Simulation summary

Task: estimate the PBEsol result for CdHgS2 (P3m1) (-0.75% biaxial strain in the (0001) plane) (remark: without LO-TO splitting).
Answer: ω_max(Γ) 295 cm^-1

Task: estimate the LDA result for YScAlN3 (P3m1) (under uniaxial strain of -2.4% in the [1-100] direction) (remark: without LO-TO splitting).
Answer: ω_max(Γ) 684 cm^-1

Task: estimate the PET-OMat-S (machine-learned potential) result for In2As2AlP5 (R3m) (remark: without LO-TO splitting).
Answer: ω_max(Γ) 398 cm^-1

Task: estimate the PBE+D4 result for InGaSeTe (R3m) (+1% isotropic strain within the (0001) plane) (remark: without LO-TO splitting).
Answer: ω_max(Γ) 252 cm^-1

Q: What does AM05 give for CuAu-ordered Ga2SbAs (P-4m2) (+1.6% isotropic strain within the (100) plane) (remark: without LO-TO splitting)?
A: The ω_max(Γ) is 231 cm^-1.

As measured, unstrained LuVO4 (I41/amd) has a highest zone-centre phonon of 900 cm⁻¹ (single crystal, polarized micro-Raman spectroscopy).
Task: estimate the PET-OMat-S (machine-learned potential) result for zircon LuVO4 (under uniaxial strain of +1.5% in the [001] direction) (remark: without LO-TO splitting).
Answer: ω_max(Γ) 874 cm^-1

Experiment gives CuGaS2 (chalcopyrite, I-42d) a highest zone-centre phonon of 372 cm⁻¹ (Raman spectroscopy).
Task: estimate the r²SCAN+rVV10 result for CuGaS2 (P4/mmm) (remark: without LO-TO splitting).
Answer: ω_max(Γ) 324 cm^-1

Task: estimate the MACE-MPA-0 (machine-learned potential) result for NdFe3B4 (Pm) (remark: without LO-TO splitting).
Answer: ω_max(Γ) 702 cm^-1